Simulation summary

When Sn$_{2}$VHfS$_{8}$ in C2/m is calculated with MACE-MPA-0 (machine-learned potential) (remark: without LO-TO splitting), the ω$_{max}$(Γ) is 323 cm-1.
When NiCo$_{2}$Cu in P$\bar{6}$m2 is calculated with EAM (force field) (remark: without LO-TO splitting), the ω$_{max}$(Γ) is 306 cm-1.
As measured, unstrained MoSi2 (I4/mmm) has a highest zone-centre phonon of 440 cm⁻¹ (Raman scattering). When beta-MoSi$_{2}$ in P6$_{2}$22 (biaxially strained by +2% in the (0001) plane) is calculated with r2SCAN (remark: without LO-TO splitting), the ω$_{max}$(Γ) is 418 cm-1.
When Si2CSn in Pmm2 is calculated with PET-OMAD-S (machine-learned potential) (remark: without LO-TO splitting), the ω$_{max}$(Γ) is 680 cm-1.